formula & symmetry & method & V/N [Å³/atom] & observed \\
\hline
perovskite MgKF$_{3}$ & - & PBEsol & 12.7 & volume = 12.67 Å³/atom (diffraction) \\
cubic TiO$_{2}$ & Fm-3m & PBEsol & 9.1 & TiO2 (P42/mnm): volume = 10.40 Å³/atom (diffraction) \\